BiZn2VO6 (P-1): calculated and measured properties

Band gap. Calculations give 3.90 eV with r2SCANh, 4.69 eV with DD-r2SCANH with spin-orbit coupling, 4.05 eV with hybrid DFT (HSE06), 4.66 eV with GW (G0W0 from r2SCAN), 3.02 eV with DFT (r2SCAN), 2.94 eV with r2SCAN+rVV10, 4.14 eV with HSEsol, 2.75 eV with PBEsol with ACBN0's U's and 4.98 eV with DD-RSH-CAM with spin-orbit coupling. Experiment gives 2.4 eV (powder, diffuse reflectance).